Calculated properties

Compound & Space group & System & Method & Remark & Result & lab value \\
\hline
sillimanite (Al$_2$SiO$_5$) & - & N$_\text{O}$ center (next to 1 Si), 1 in 20 & mBJ & doubtful & calculated largest spacing between adjacent energy levels near the Fermi level 4.443 eV & undoped Al2SiO5 (Pnma): band gap = 9.1 eV (single crystal, XPS valence edge plus core-level electron energy loss onset) \\
LaMn$_2$Ge$_2$ & I4/mmm & (101) slab, 3.8 Å film & DFT-PBEsol & - & density of states N(E) averaged over approximately E$_F$ ± 0.2 eV 0.920 states/eV per atom; spin polarisation of the electronic states near the Fermi level -26.26 %; maximum atom-resolved spin moment 3.403 μ_B & - \\